DFT results

According to r2SCAN+rVV10, BiSe (space group I4/mmm) has a D_calc of 7.96 g/cc, an E_hull (compound itself excluded from the hull) of 111 meV/atom, a cohesive energy per atom of 2.88 eV/atom and a Fermi-level density of states of 0.13 per eV per atom. Experimentally, BiSe (hexagonal, P-3m1) has a density of 8.4 g/cm³.

According to r2SCAN, of the electrons alone, at long wavelengths, ZrTi2S6 (space group C2/m) has a refr. index of 3.504 and a birefringence of 1.323.

According to HSE06, Na2Si2O5 (space group Cc) has a computed direct gap E_g^dir of 6.09 eV.

According to HSE06, LuAgSe2 (space group R-3m) has a computed direct gap E_g^dir of 3.23 eV and a D_calc of 7.74 g/cc. In the lab, LuAgSe2 (orthorhombic, AgErSe2 type, P212121) shows a density of 7.64 g/cm³ (X-ray density).

At the r2SCAN level, NaNbO3 (space group Pnma) shows a frequency of the lowest-lying optical mode of -72 cm⁻¹.

According to r2SCAN+rVV10, for the best-conducting or the mean polarisation, ZrCu2Zn (space group Fm-3m) (remark: above a zero of ε1 at 2.15 eV that is too damped to count) has a lowest plasmon energy (best-conducting or mean polarization) of 14.78 eV.

According to HSE06, of the electrons alone, at long wavelengths, Na5H5B6O14 (space group P-1) has a birefringence of 0.155 and a refr. index of 1.507.

At the HSE06 level, Cs2Sn2S5 (space group P-43m) shows a computed direct gap E_g^dir of 3.14 eV.

At the r2SCAN level, LuPt2 (space group Fd-3m) shows a D_calc of 17.28 g/cc, an E_hull (compound itself excluded from the hull) of 78 meV/atom, a cohesive energy per atom of 6.37 eV/atom and a Fermi-level density of states of 0.64 per eV per atom.

At the r2SCAN level, GeTe3I2 (space group R-3m) shows a conduction-band effective mass of 0.25 m_e.

At the r2SCAN level, YPb3 (space group Pm-3m) shows an atomic volume of 28.7 Å³/atom. Measurements on it find a volume of 28.05 Å³/atom (diffraction).

According to r2SCAN+rVV10, NaGeI3 (space group Cmc21) (remark: without LO-TO splitting) has a highest Γ-point phonon frequency of 173 cm⁻¹.